Simulation summary

[HSE06] scheelite-type LuVO4 (I41/a), Y substituting for Lu, 1 in 4: calculated largest spacing between adjacent energy levels near the Fermi level = 4.380 eV, calculated energy gap between occupied and unoccupied states = 4.380 eV [observed: undoped LuVO4 (I41/amd): band gap = 3.8 eV (single crystal)]
[PBE0] Cs2LiYI6 (Fm-3m), neutral Y-on-Li antisite, 40-atom cell: calculated largest spacing between adjacent energy levels near the Fermi level = 3.472 eV, total spin moment per cell = 2 μB, maximum local spin moment = 0.454 μB
[r²SCANh] germanium disulfide (Fdd2), W replacing Ge (site 2 of 2), 1-in-12 replacement (remark: doubtful): calculated largest spacing between adjacent energy levels near the Fermi level = 1.220 eV [observed: undoped GeS2 (amorphous, glass): optical gap = 3.2 eV (approximate)]
[LDA] Ca3SnF2 (Cmcm), Ag substituting for Ca (4-fold site), 1 in 12: calculated largest spacing between adjacent energy levels near the Fermi level = 0.781 eV, calculated energy gap between occupied and unoccupied states = 0.000 eV
[HSE06] Ba2 N2 Ru1 (I4/mmm), neutral missing Ba atom, 25 atoms/cell: calculated largest spacing between adjacent energy levels near the Fermi level = 1.233 eV, calculated energy gap between occupied and unoccupied states = 0.020 eV
[MS1] Pt1 S7 Se1 Sn3 (Cm), In replacing Sn (next to 6 S), 1-in-6 replacement (remark: doubtful): calculated largest spacing between adjacent energy levels near the Fermi level = 1.030 eV
[HSE12] chalcopyrite AGSe: calculated largest spacing between adjacent energy levels near the Fermi level = 1.741 eV, calculated energy gap between occupied and unoccupied states = 1.741 eV [observed: band gap = 1.8 eV (chalcopyrite, 298 K, direct)]
[DD-RSH-CAM] C4 Co1 Li1 O4 (P-43m), Rh replacing Co, 1-in-4 replacement: calculated largest spacing between adjacent energy levels near the Fermi level = 7.312 eV, calculated energy gap between occupied and unoccupied states = 7.312 eV
[GFN1-xTB (tight binding)] titanium disulfide (I41/amd): calculated largest spacing between adjacent energy levels near the Fermi level = 0.274 eV, calculated energy gap between occupied and unoccupied states = 0.274 eV [observed: TiS2 (P-3m1): band gap = 0.3 eV (give or take 0.1, an indirect gap, at an unstated temperature, by angle-resolved photoemission, on a nearly stoichiometric sample)]
[RS-DDH] Br1 Cl3 Rb4 (I4/mmm), Ba replacing Rb (next to 2 Br and 4 Cl), 1-in-16 replacement (remark: doubtful: the k-mesh, or the interpolation on it, may be too coarse): calculated largest spacing between adjacent energy levels near the Fermi level = 6.248 eV, total spin moment per cell = 1 μB
[HSE06] Cd3HgZn3S7 (R3m): calculated largest spacing between adjacent energy levels near the Fermi level = 1.667 eV, calculated energy gap between occupied and unoccupied states = 1.667 eV
[optB88-vdW] C2 La1 Li1 N4 (P21/m): calculated largest spacing between adjacent energy levels near the Fermi level = 3.109 eV, calculated energy gap between occupied and unoccupied states = 3.109 eV
[HSE06] S4 Se3 Zn7 (Cm): calculated largest spacing between adjacent energy levels near the Fermi level = 2.714 eV, calculated energy gap between occupied and unoccupied states = 2.714 eV
[HSE06] Cu2 S1 Se2 Si1 (Cmc21): calculated largest spacing between adjacent energy levels near the Fermi level = 1.918 eV, calculated energy gap between occupied and unoccupied states = 1.918 eV
[HSE06] Ga6 P5 Sb1 (P3m1), In replacing Ga (site 2 of 6), 1-in-24 replacement: calculated largest spacing between adjacent energy levels near the Fermi level = 0.343 eV, calculated energy gap between occupied and unoccupied states = 0.343 eV
[B3PW91] Sb2 Se5 Sn2 (P-3m1), S replacing Se (next to 3 Sb), 20% S doping: calculated largest spacing between adjacent energy levels near the Fermi level = 0.992 eV, calculated energy gap between occupied and unoccupied states = 0.992 eV
[WC] Cs3 F1 O4 S1 (P-43m), neutral O self-interstitial, 36 atoms/cell: calculated largest spacing between adjacent energy levels near the Fermi level = 3.632 eV, calculated energy gap between occupied and unoccupied states = 0.000 eV
[HSE06] Sr1 Te4 Y2 (P2/m), neutral missing Y atom (site 2 of 2), 28 atoms/cell (remark: doubtful: a hybrid seldom loses a moment, so this one has probably kept a false state from its start): calculated largest spacing between adjacent energy levels near the Fermi level = 1.523 eV, calculated energy gap between occupied and unoccupied states = 0.000 eV, total spin moment per cell = 0.000 μB, maximum local spin moment = 0.000 μB
[DD-RSH-CAM] O1 P1 Sc1 Sr1 (Pmc21), neutral O self-interstitial, 32 atoms/cell: calculated largest spacing between adjacent energy levels near the Fermi level = 2.801 eV, calculated energy gap between occupied and unoccupied states = 2.801 eV
[HISS] RbAlS2 (Ama2), P substituting for S (5-fold site), 1 in 16 (remark: doubtful): calculated largest spacing between adjacent energy levels near the Fermi level = 2.503 eV
[RS-DDH] Al3 As3 In1 P1 (R3m), Ti replacing In, 1-in-4 replacement: calculated largest spacing between adjacent energy levels near the Fermi level = 0.860 eV, calculated energy gap between occupied and unoccupied states = 0.000 eV, total spin moment per cell = 1 μB, maximum local spin moment = 0.781 μB
[HSE06] AgAuAl2O4 (P-6m2): calculated largest spacing between adjacent energy levels near the Fermi level = 1.629 eV, calculated energy gap between occupied and unoccupied states = 1.629 eV
[AK13] Ga3 In1 Se4 Te2 (Cm), S replacing Te (next to 3 Ga), 16.7% S doping: calculated largest spacing between adjacent energy levels near the Fermi level = 1.623 eV, calculated energy gap between occupied and unoccupied states = 1.623 eV
[LDA] Mg2 N2 Zn1 (C2/m), neutral interstitial Cu atom, 40 atoms/cell (remark: doubtful): calculated largest spacing between adjacent energy levels near the Fermi level = 0.388 eV
[RS-DDH] γ-gallium selenide, Te replacing Se (site 2 of 2), 1-in-14 replacement: calculated largest spacing between adjacent energy levels near the Fermi level = 1.749 eV, calculated energy gap between occupied and unoccupied states = 1.749 eV [observed: undoped GaSe (R3m): band gap = 2.0 eV]
[LAK] Ge2 Nb1 O8 Y1 (I-4m2), Fe replacing Ge (site 1 of 2), 1-in-6 replacement (remark: doubtful): calculated largest spacing between adjacent energy levels near the Fermi level = 1.815 eV
[MN15] Ge1 Lu2 O7 Si1 (Cm), Sn replacing Si, 1-in-4 replacement: calculated largest spacing between adjacent energy levels near the Fermi level = 7.065 eV, calculated energy gap between occupied and unoccupied states = 7.065 eV
[HSE06] Mg2 S7 Se1 Zn6 (Pm), As replacing S (site 1 of 7), 1-in-14 replacement (remark: doubtful: the moment doesn't fit the electron count, so bands are partly filled on this k-mesh): calculated largest spacing between adjacent energy levels near the Fermi level = 1.556 eV, calculated energy gap between occupied and unoccupied states = 0.000 eV, total spin moment per cell = 0.500 μB, maximum local spin moment = 0.177 μB
[HSE06] Cd1 Mg2 O8 Zn5 (P3m1), neutral Zn self-interstitial, 48 atoms/cell: calculated largest spacing between adjacent energy levels near the Fermi level = 1.427 eV, calculated energy gap between occupied and unoccupied states = 1.427 eV
[HSE06] Bi1 La1 Rb2 S4 (P2/m), neutral missing S atom (next to 2 Bi and 1 La), 32 atoms/cell: calculated largest spacing between adjacent energy levels near the Fermi level = 1.710 eV, calculated energy gap between occupied and unoccupied states = 1.710 eV
[LDA] Se3 Si1 Tl2 (P-1): calculated largest spacing between adjacent energy levels near the Fermi level = 1.409 eV, calculated energy gap between occupied and unoccupied states = 1.409 eV [observed: Se3 Si1 Tl2 (phase not stated): band gap = 2.1 eV]
[HSE06] Ba4 P1 S7 Te2 (P1), closely spaced impurity pair: calculated largest spacing between adjacent energy levels near the Fermi level = 1.717 eV, calculated energy gap between occupied and unoccupied states = 1.717 eV